DFT results

crystal & symmetry & system & theory & remark & result & lab value \\
\hline
ZnSiN$_2$ & No. 14 & - & PET-MAD-S 1.6 (machine-learned potential) & - & lowest zone-centre optic mode frequency (negative when imaginary) 116.9 cm^-1 & - \\
AlGaInP$_3$ & No. 44 & - & PET-OMAD-S (machine-learned potential) & - & volume 21.9 Å³ per atom & - \\
cubic InN & - & uniaxial strain ε = +2% along [111] & DFT-PBE & - & volume 16.2 Å³ per atom & unstrained InN (P63mc): volume = 15.39 Å³/atom (diffraction) \\
FeCo & No. 221 & - & DFT-PBEsol & without LO-TO splitting & maximum zone-center phonon frequency (no LO-TO splitting) 250 cm^-1 & - \\
K2NiF4-type ZrSr$_2$O$_4$ & - & - & DFT-PBEsol & - & density ρ 5.130 g cm⁻³; mean nearest-neighbor separation 2.160 angstrom; unit-cell edge length a 4.108 angstrom; unit-cell edge length c 12.68 angstrom; average of the 6 shortest interatomic distances from the Zr site 2.069 angstrom & - \\
AlGa$_2$As$_2$Sb & No. 156 & uniaxial strain ε = +1.5% along [11$\bar{2}$0] & PBE0+D3(BJ)-ATM & - & theoretical direct gap E$_g$,dir 1.171 eV & - \\
tetragonal Ru2CoPtSi8 & P4mm & - & RPBE & doubtful: it includes the strain energy of another functional's geometry & formation enthalpy -0.31 eV atom⁻¹ & - \\
Ni$_2$BaP$_2$O$_8$ & No. 148 & biaxial ε$_∥$ = +1%, (10$\bar{1}$0) plane & DFT-r2SCAN & - & net spin moment 0.00 μB/atom & - \\
ordered In$_{0.5}$Al$_{0.5}$N & No. 122 & - & DFT-PBE & - & unit-cell edge length a 4.742 angstrom; unit-cell edge length c 9.275 angstrom; density ρ 5.409 g cm⁻³; mean nearest-neighbor separation 1.981 angstrom; minimum pair distance r$_{min}$ around In sites 2.179 angstrom & - \\
ZnAgZrC$_2$ & No. 119 & biaxial ε$_∥$ = -2.4%, (001) plane & DFT-r2SCAN & - & volume 18.3 Å³ per atom & - \\
NaLiNb2O6 & R3 & - & HSEsol & - & theoretical energy band gap 4.48 eV & - \\
CrTi2ZrN4 & P2/m & - & DFT-PBEsol & - & formation enthalpy -1.54 eV atom⁻¹ & - \\